Calculated properties

- Nb2Al2C (P63/mmc, No. 194): r²SCAN magnetic moment per atom 0.00 μ_B/atom
- Na2V(PO4)2 (P-3, No. 147): r2SCAN+U cell volume per atom 12.7 Å3/atom; vs lab value: Na2V(PO4)2 (P21/c): volume 12.26 Å³/atom (diffraction)
- PbBi5O7(NO3)4F (P1, No. 1), spin-paired calculation: optB86b-vdW cell volume per atom 13.0 Å3/atom
- RbGaSi2S6 (P1, No. 1): r²SCAN shear modulus μ 19 GPa, modulus of elasticity 46 GPa
- Mg3Ga2Te4O18(03-32) surface (P321, No. 150): r²SCAN E_surf 1.45 J m⁻²
- Ba2In2O5 (I4122, No. 98): r²SCAN heat of formation -2.26 eV atom⁻¹
- PtVO4(1 0 0) surface (I41md, No. 109): HSE06, as a correction to r2SCAN+rVV10 E_vac − E_VBM (HSE06) 6.97 eV, HSE06 electron affinity of the most stable surface 4.88 eV
- Ba2Sc8Co3Ir5 (I4/mmm, No. 139): r²SCAN shear modulus μ 30 GPa, modulus of elasticity 70 GPa